DFT results

SrSi2 (P4332) | DFT-r2SCAN | compression modulus 64 GPa [lab value: bulk modulus = 50.3 GPa (SrSi2 type)]
cubic F₁₀KY₃ | DFT-r2SCAN | compression modulus 94 GPa
orthorhombic IrTa (No. 51) | DFT-r2SCAN | compression modulus 292 GPa
chalcopyrite As₂GeZn | DFT-r2SCAN | compression modulus 70 GPa
tetragonal Ti₈W₇ (No. 136) | DFT-r2SCAN | compression modulus 197 GPa
orthorhombic Al₅LaNi₂ (No. 71) | DFT-r2SCAN | compression modulus 102 GPa
Sc5Ge3 (P63/mcm) | DFT-r2SCAN | compression modulus 91 GPa
chalcopyrite P₂SnZn (No. 122) | DFT-r2SCAN | compression modulus 74 GPa [lab value: bulk modulus = 69.4 GPa (chalcopyrite, 298 K)]
double perovskite Ba2YBiO6 (Fm-3m) | DFT-r2SCAN | compression modulus 128 GPa
monoclinic O₈SnTi₃ (No. 3) | DFT-r2SCAN | compression modulus 217 GPa
LaSnBi (Cmcm) | DFT-r2SCAN | compression modulus 54 GPa
monoclinic Bi₂Pd₂Sr (No. 11) | r2SCAN+rVV10 | compression modulus 75 GPa
rhombohedral B₂InO₆Y (No. 148) | DFT-r2SCAN | compression modulus 160 GPa
ScTiSb (P4/nmm) | DFT-r2SCAN | compression modulus 95 GPa
1:2 ordered perovskite Ba₃O₉Ta₂Zn | DFT-r2SCAN | compression modulus 152 GPa
tetragonal Cu₂GaInTe₄ (No. 82) | DFT-r2SCAN | compression modulus 52 GPa
Y4NiGe8 (Pmm2) | DFT-r2SCAN | compression modulus 84 GPa
La8Ge5S (I-4) | DFT-r2SCAN | compression modulus 53 GPa
hexagonal GeMn₆Si (No. 187) | DFT-r2SCAN | compression modulus 97 GPa
Ti3Al (P63/mmc) | DFT-r2SCAN | compression modulus 121 GPa [lab value: bulk modulus = 113 GPa]
rhombohedral Pt₅Sc₄Sr (No. 166) | r2SCAN+rVV10 | compression modulus 88 GPa
ScZr (P-6m2) | DFT-r2SCAN | compression modulus 75 GPa
tetragonal Ge₅ILa₈ (No. 82) | DFT-r2SCAN | compression modulus 51 GPa
rhombohedral CSc₅ (No. 166) | DFT-r2SCAN | compression modulus 68 GPa
PrRu2Si2 (I4/mmm) | DFT-r2SCAN | compression modulus 136 GPa
wurtzite OZn (No. 186) | DFT-r2SCAN | compression modulus 150 GPa [lab value: bulk modulus = 139 GPa (wurtzite)]
hexagonal GaNTi₂ (No. 194) | DFT-r2SCAN | compression modulus 172 GPa [lab value: bulk modulus = 189 GPa (hexagonal, fit to compression data up to about 50 GPa)]
orthorhombic AlAs₃Ca₃ (No. 62) | DFT-r2SCAN | compression modulus 50 GPa
AuBe5-type Ni₅Zr (No. 216) | DFT-r2SCAN | compression modulus 197 GPa
orthorhombic BTi (No. 62) | DFT-r2SCAN | compression modulus 216 GPa
orthorhombic Co₂In₄Sc₅ (No. 55) | DFT-r2SCAN | compression modulus 83 GPa
orthorhombic N₄ScTi₃ (No. 65) | DFT-r2SCAN | compression modulus 274 GPa